Calculated properties

Mn8Fe7Ni (Pm-3m) was studied in PBE, where its net magnetization equals 1.64 μB/atom.
Within PBEsol, fct CoPt (magnetic moments reversed on every other (001) plane) is found to have a net magnetization of 0.00 μB/atom. As measured, CoPt (P4/mmm) has a net moment of 1.2 μB/atom.
NbV3O8 (Cmmm) was studied in PBE, where its net magnetization equals 0.33 μB/atom.
Within PBEsol, YCrO3 (Pnma) ((100)-plane biaxial strain: -1%) (remark: not the ground state) is found to have a net magnetization of 0.60 μB/atom.